Computed values

alpha-BaZrP$_2$O$_8$ (C2/m) by an estimate of Ce³⁺'s light (PBEsol ΔSCF and a learned potential's force constants) → predicted Stokes shift ΔS of the Ce³⁺ activator 0.14 eV, estimated FWHM of each of the two Ce³⁺ emission bands at 300 K 149 meV